Simulation summary

Task: estimate the r2SCAN shifted to the HSE06 gap result for CsLi(NH2)2 (P6222).
Answer: refractive index for 589 nm light polarised normal to the c axis 1.70 and refractive index along the c axis at 589 nm 1.73

Q: What does DFT (r2SCAN) give for intermetallic Mg₃Pd₂AuGa₃ (P6̄2m)?
A: The 4d-projected local density of states at the Fermi level per eV per palladium atom is 0.16, the 5d-projected local density of states at the Fermi level per eV per gold atom is 0.087, the 4s-projected local density of states at the Fermi level per eV per gallium atom is 0.083 and the 4p-projected local density of states at the Fermi level per eV per gallium atom is 0.47.

Q: What does DFT (r2SCAN) give for intermetallic Nb₃Ru (Cmcm)?
A: The volume-normalized absorption cross section of a small nanosphere in water (400–700 nm) is 9.9 μm²/μm³ and the volume-normalized absorption cross section of a small nanosphere in water (700–1350 nm) is 2.7 μm²/μm³.

Task: estimate the r2SCAN+rVV10 result for Tl2Te3 (C2/c).
Answer: dNN(Te–Te) 2.84 angstrom and dNN(Tl–Te) 3.40 angstrom

Task: estimate the DFT (r2SCAN) result for Ni₂Rh₂AsP (P4mm).
Answer: DOS at the Fermi level 0.13 per eV per atom

Q: What does DFT (r2SCAN) give for LaPO4 (P6222)?
A: The bulk modulus is 98 GPa.
Experimentally, LaPO4 (P21/c) has a bulk modulus of 125 GPa (single crystal, high-pressure single-crystal X-ray diffraction).

Q: What does r2SCAN+U give for cupric oxide (C2/m)?
A: The electron occupation of the 3d subshell per copper atom is 9.2, the normalized first moment of the occupied Cu 3d projected density of states about the VBM is -4.26 eV, the electron occupation of the 2p subshell per oxygen atom is 5.2 and the normalized first moment of the occupied O 2p projected density of states about the VBM is -4.02 eV.

Q: What does r2SCAN with spin–orbit coupling give for C₂₂H₁₆Ag₄N₁₄O₁₂ (P1̄)?
A: The hole-band spin splitting is 0.00 meV, the valence-band spin-splitting coefficient α is 0.00 eV Å, the CB spin splitting is 0.00 meV and the spin-splitting coefficient αCB is 0.00 eV Å.

Task: estimate the r2SCAN with spin–orbit coupling result for YBi2O4F (P4/mmm).
Answer: hole-band spin splitting 0.00 meV, valence-band spin-splitting coefficient α 0.00 eV Å, CB spin splitting 0.00 meV and spin-splitting coefficient αCB 0.00 eV Å

Q: What does DFT (r2SCAN) give for intermetallic Ti₂RuRh (P4/mmm)?
A: The mean atomic volume is 14.6 Å³/atom.

Task: estimate the DFT (r2SCAN) result for Pd6InSn (P4/mmm).
Answer: electron occupation of the 5s subshell per tin atom 1.4, tin 5s band centre (filled states only, Fermi level at zero) -7.53 eV, electron occupation of the 5p subshell per tin atom 2.3 and tin 5p band centre (filled states only, Fermi level at zero) -4.19 eV

Q: What does r2SCAN with spin–orbit coupling give for the yttrium scandium telluride YScTe₃ (P2₁/m)?
A: The r2SCAN gap with SOC is 0.44 eV.

Task: estimate the r2SCAN+rVV10 result for Rb₃Sn₂Br₄Cl₃ (Imm2).
Answer: hole effective mass along a 0.18 mₑ and hole effective mass along the c axis 0.31 mₑ

Task: estimate the hybrid DFT (HSE06) result for Pb₂MgTeO₆ (R3̄).
Answer: calculated electronic band gap 4.02 eV

Q: What does r2SCAN+rVV10 give for Rb₃HPo (Pm3̄m)?
A: The electron occupation of the 4p subshell per rubidium atom is 6.0, the normalized first moment of the occupied Rb 4p projected density of states about the VBM is -11.25 eV, the electron occupation of the 1s subshell per hydrogen atom is 1.6, the normalized first moment of the occupied H 1s projected density of states about the VBM is -1.29 eV, the electron occupation of the 6p subshell per polonium atom is 5.3 and the normalized first moment of the occupied Po 6p projected density of states about the VBM is -0.46 eV.

Q: What does r2SCAN+U give for the strontium manganese oxide Sr₇Mn₄O₁₂ (P2₁/c)?
A: The energy above the convex hull is 31 meV atom⁻¹ and the crystal density is 5.06 g/cc.

Task: estimate the DFT (r2SCAN) result for intermetallic Ta₆NbPt (Amm2).
Answer: volume-normalized absorption cross section of a small nanosphere in water (400–700 nm) 14 μm²/μm³ and volume-normalized absorption cross section of a small nanosphere in water (700–1350 nm) 3.0 μm²/μm³

Task: estimate the r2SCAN+U+rVV10 result for cesium hexabromotungstate(IV) (Fm3̄m).
Answer: C11 20.1 GPa, C12 13.3 GPa and C44 11.4 GPa

Task: estimate the r2SCAN+rVV10 result for V₂CSe₂ (R3̄m).
Answer: dNN(V–C) 2.09 angstrom and dNN(V–Se) 2.49 angstrom

Q: What does r2SCAN+U give for lutetium chromite (Pnma)?
A: The critical temperature for antiferromagnetic order is 49 K, the MFA critical temperature Tc is 71 K, the ΘCW is -73 K, the magnon bandwidth is 13 meV, the fastest spin-wave speed is 4.7 km/s and the min. magnon speed is 3.1 km/s.
When LuCrO3 (Pnma) is measured, the Néel temperature is 111 K.

Q: What does r2SCAN+U give for Bi2NiSnO6 (P21/c)?
A: The C11 is 239 GPa, the C12 is 116 GPa, the C13 is 118 GPa, the C22 is 231 GPa, the C23 is 129 GPa and the C33 is 240 GPa.

Task: estimate the DFT (r2SCAN) result for Zr3Pt3In2Al (Amm2).
Answer: Im ε_inter at ħω = 0.5 eV 8.6, Im ε_inter at ħω = 0.75 eV 17, Im ε_inter at ħω = 1 eV 27, Im ε_inter at ħω = 1.25 eV 26, Im ε_inter at ħω = 1.5 eV 24 and Im ε_inter at ħω = 2 eV 31

Q: What does DFT (r2SCAN) give for the cesium magnesium cadmium fluoride Cs₃Mg₂CdF₉ (P3̄m1)?
A: The ⟨V_Bader⟩(Cs) is 28.2 Å³, the ⟨V_Bader⟩(Mg) is 4.8 Å³, the ⟨V_Bader⟩(Cd) is 14.0 Å³ and the ⟨V_Bader⟩(F) is 14.0 Å³.

Task: estimate the DFT (r2SCAN) result for Rh7Zn (Fm-3m).
Answer: electron occupation of the 4d subshell per rhodium atom 8.2, rhodium 4d band centre (filled states only, Fermi level at zero) -2.85 eV, electron occupation of the 3d subshell per zinc atom 10 and zinc 3d band centre (filled states only, Fermi level at zero) -6.97 eV

Task: estimate the DFT (r2SCAN) result for the zirconium palladium antimonide Zr₆PdSb₂ (P6̄2m).
Answer: DOS at EF with SOC 0.67 per eV per atom

Task: estimate the DFT (r2SCAN) result for Np₂Zr₂O₅Se₂ (I4/mmm).
Answer: dNN(Zr–O) 1.95 angstrom, dNN(Np–O) 2.57 angstrom and dNN(Np–Se) 3.02 angstrom

Q: What does r2SCAN+rVV10 give for the cesium terbium sulfide CsTbS₂ (P6₃/mmc)?
A: The dNN(Tb–S) is 2.78 angstrom and the dNN(Cs–S) is 3.45 angstrom.

Q: What does r2SCAN+U give for manganese antimonate (C2/m)?
A: The DOS at the Fermi level is 0.12 per eV per atom.

Task: estimate the r2SCAN+rVV10 result for C₁₃H₁₆O₂ (C2).
Answer: ⟨V_Bader⟩(C) 9.3 Å³, ⟨V_Bader⟩(H) 6.5 Å³ and ⟨V_Bader⟩(O) 16.3 Å³

Task: estimate the r2SCAN+rVV10 result for C₁₄H₉Cu₂N₅S₂ (P1̄).
Answer: electron effective mass at 17° from [111̄] 5.3 mₑ, electron effective mass at 18° from [11̄0] 18 mₑ and electron effective mass at 15° from [111] 31 mₑ

Q: What does r2SCAN+rVV10 give for zinc hydrazinecarboxylate (Pc)?
A: The C46 is 1.4 GPa.

Task: estimate the r2SCAN+rVV10 result for intermetallic Y₅Sn₂Bi₂ (Cmce).
Answer: slope of ln(magnetic moment) vs. ln(volume) 0.40 and bulk modulus 61.8 GPa